{"compound": "SnSi₅", "space_group": "Imm2", "system": "(010) face, H-terminated 5.9 Å slab", "method": "PW91", "electron affinity [eV]": 3.28}
{"compound": "Ca3Hg3As2P", "space_group": "P3", "method": "DFT (PBE)", "lattice constant a [Å]": 7.728, "lattice constant c [Å]": 4.241}
{"compound": "SnO₂", "space_group": "P3₁21", "system": "(0001) face, slab thickness = 10.4 Å", "method": "DFT (PBEsol)", "electron affinity [eV]": 5.60, "experiment": "SnO2 (P42/mnm): electron affinity = 4.8 eV"}
{"compound": "TiO₂-B", "system": "(001) face, slab thickness = 19.0 Å", "method": "SevenNet-0 (machine-learned potential)", "surface energy [J/m²]": 0.36, "experiment": "TiO2 (rutile, P42/mnm): mean surface energy = 2.2 J/m² (calorimetry)"}
{"compound": "Hg₂Zn₃S₄Se", "space_group": "Imm2", "system": "(010) face, slab thickness = 7.9 Å", "method": "SCAN", "remark": "doubtful: it includes the strain energy of another functional's geometry", "surface energy [J/m²]": 0.36}
{"compound": "Ge7Si", "space_group": "P3m1", "method": "DFT (PBEsol)", "lattice constant a [Å]": 3.988, "lattice constant c [Å]": 26.17}
{"compound": "low cristobalite (SiO₂)", "system": "Sb atom occupying a Si lattice site (Sb_Si), 1 out of 8", "method": "DFT (PBEsol)", "lattice constant a [Å]": 5.062, "lattice constant c [Å]": 7.370, "mean distance from the doped site to its 4 nearest neighbours [Å]": 1.976, "change in volume per atom [%]": 5.176}
{"compound": "B1 AgCl", "system": "(110) face, slab thickness = 3.9 Å", "method": "HSE06@PBE", "calculated smallest direct gap [eV]": 3.214, "experiment": "bulk AgCl (Fm-3m): smallest direct gap = 5.1 eV (roughly, at an unstated temperature, from the absorption edge)"}
{"compound": "GeSb₂SeTe₃", "space_group": "R3m", "system": "nanosheet, 1-layer", "method": "DFT (LDA)", "remark": "doubtful", "ionization energy [eV]": 5.17}
{"compound": "NiAs-type CrTe", "system": "(101̄0) face, slab thickness = 10.5 Å", "method": "revPBE", "magnetic moment [μB per atom]": 1.88}
{"compound": "CaCdSbI", "space_group": "Pmm2", "method": "WC", "volume [Å³ per atom]": 41.5}
{"compound": "Mg₃As₂P₄", "space_group": "P4̄3m", "method": "PET-MAD-S 1.6 (machine-learned potential)", "volume [Å³ per atom]": 22.0}
{"compound": "ThAu2Al2", "space_group": "P4/nmm", "system": "neutral Th vacancy, 30-atom cell, from the pure elements", "method": "PET-OMat-S (machine-learned potential)", "formation energy [eV]": 3.54}
{"compound": "Zn2STe", "space_group": "R3m", "system": "Cl substituting for S, 1 in 7", "method": "DFT (PBE)", "substitution energy [eV]": 0.77}
{"compound": "CdMg₂ZnSe₂Te₂", "space_group": "Cmm2", "method": "DFT (PBE)", "volume [Å³ per atom]": 30.0}
{"compound": "SnPtS4", "system": "sheet", "method": "DFT (LDA)", "hole mass (harmonic mean over directions) [m_e]": 0.440}
{"compound": "NbO", "space_group": "Pm-3m", "system": "(110) surface, 6.9 Å film", "method": "DFT (r2SCAN)", "work function [eV]": 2.99}
{"compound": "HfGe₂", "space_group": "Cmcm", "system": "neutral H interstitial defect (Hᵢ), germanium-rich, 30 atoms/cell", "method": "DFT (PBEsol)", "formation energy [eV]": 1.01}
{"compound": "IrSi", "space_group": "P2₁3", "method": "DFT (r2SCAN)", "formation energy [eV per atom]": -0.60, "experiment": "IrSi (Pnma): formation enthalpy = -129 kJ/mol"}
{"compound": "MnRuO₃", "space_group": "R3c", "method": "DFT (r2SCAN)", "remark": "doubtful", "formation energy [eV per atom]": -1.50}
{"compound": "K₂NaGaAs₂", "space_group": "C2/c", "system": "Hg atom occupying a Ga lattice site (Hg_Ga), 1 out of 4", "method": "DFT (LDA)", "calculated gap between filled and empty levels [eV]": 0.000}
{"compound": "ordered Cd₀.₅Zn₀.₅S", "space_group": "P3m1", "system": "neutral Cd-site vacancy (V_Cd) (site 3 of 4), 48-atom simulation cell, with respect to the elemental phases", "method": "DFT (PBE)", "formation energy [eV]": 3.67}
{"compound": "AgTe₃", "space_group": "Im3̄m", "method": "DFT (PBE)", "remark": "doubtful", "density of states within about 0.4 eV of the Fermi level [states/eV per atom]": 0.448}
{"compound": "ordered Mg₀.₄Zn₀.₆O", "space_group": "R3m", "system": "Cl atom occupying an O lattice site (Cl_O) (site 2 of 5), 1 out of 15", "method": "DFT (PBE)", "substitution energy [eV]": 2.55}
{"compound": "Ta₅NbC₆", "space_group": "C2/m", "system": "(010) face, slab thickness = 4.8 Å", "method": "DFT (PBE)", "density of states within about 0.2 eV of the Fermi level [states/eV per atom]": 0.668}
{"compound": "MoSi2-type Cr₂Al", "system": "(110) face, slab thickness = 6.2 Å", "method": "DFT (PBEsol)", "remark": "doubtful", "mean distance to the nearest neighbour [Å]": 2.369, "distance between the film's outermost nuclei [Å]": 4.517, "shortest distance between two atoms [Å]": 2.254}
{"compound": "tetragonal SrHfO₃", "method": "WC", "remark": "doubtful: it includes the strain energy of another functional's geometry", "formation energy [eV per atom]": -3.41, "experiment": "SrHfO3 (monoclinic): formation enthalpy = -1827 kJ/mol"}
{"compound": "ordered Zr₀.₅Ti₀.₅Si₂", "space_group": "Pmmn", "system": "(010) face, slab thickness = 5.4 Å", "method": "DFT (LDA)", "surface energy [J/m²]": 1.96}
{"compound": "ordered In₀.₈Ga₀.₂Sb", "space_group": "R3m", "system": "(112̄0) face, slab thickness = 7.0 Å", "method": "DFT (r2SCAN)", "remark": "doubtful: it includes the strain energy of another functional's geometry", "surface energy [J/m²]": 0.47}
{"compound": "wurtzite GaP", "method": "DFT (PBEsol)", "calculated band gap [eV]": 1.30, "experiment": "GaP (P63mc): band gap = 2.19 eV (nanostructure, film, 10 K, photoluminescence excitation)"}
{"compound": "GaAl₂P₃", "space_group": "Imm2", "system": "(010) face, slab thickness = 11.6 Å", "method": "PW91", "surface energy [J/m²]": 0.94}
{"compound": "CoCuGaAs", "space_group": "Pmn2₁", "system": "(010) face, slab thickness = 11.5 Å", "method": "RPBE", "remark": "doubtful: it includes the strain energy of another functional's geometry", "surface energy [J/m²]": 1.46}